Formula	Symmetry	Method	Cell volume per atom [Å³ per atom]	experiment
cuprite Cu<sub>2</sub>O	-	r2SCAN+rVV10	12.6	volume = 12.97 Å³/atom (diffraction)
Rb<sub>3</sub>Co<sub>3</sub>F<sub>14</sub>	P-1	r2SCAN+U	15.0	-
Ge<sub>5</sub>B<sub>2</sub>O<sub>13</sub>	C2	DFT (PBE)	28.9	-
Ru<sub>4</sub>Al<sub>3</sub>B<sub>2</sub>	P4/mmm	r2SCAN meta-GGA	11.7	-
Sr<sub>3</sub>Cu<sub>2</sub>Sc<sub>2</sub>O<sub>5</sub>S<sub>2</sub>	I4/mmm	r2SCAN+rVV10	15.1	volume = 15.42 Å³/atom (diffraction)
PCl<sub>4</sub>	P2<sub>1</sub>	r2SCAN+D4	27.5	-
Mg<sub>2</sub>Be<sub>3</sub>F<sub>10</sub>	Pmm2	DFT (PBE)	24.1	-
MoTe<sub>2</sub>	P2<sub>1</sub>/m	r2SCAN+D4	26.3	MoTe2 (P63/mmc): volume = 24.96 Å³/atom (diffraction)
CoO	P63/mmc	HSE06+D3	9.4	CoO (Fm-3m): volume = 9.68 Å³/atom (diffraction)
Hg<sub>4</sub>I<sub>7</sub>Br	Pmm2	r2SCAN+D3	40.0	-
Lu2SeO6	P321	HSE06 hybrid DFT	12.2	-
NaSb3O8	P2	r2SCAN meta-GGA	11.7	-
LiCdCl<sub>3</sub>	R-3m	HSE06+D3	24.3	-
MgV<sub>2</sub>O<sub>6</sub>	C222	r2SCAN+U	19.1	MgV2O6 (C2/m): volume = 11.28 Å³/atom (diffraction)
CeCo2Ni2Si	Cmmm	r2SCAN meta-GGA	13.3	-
LiFeF<sub>4</sub>	P-1	r2SCAN meta-GGA	11.0	-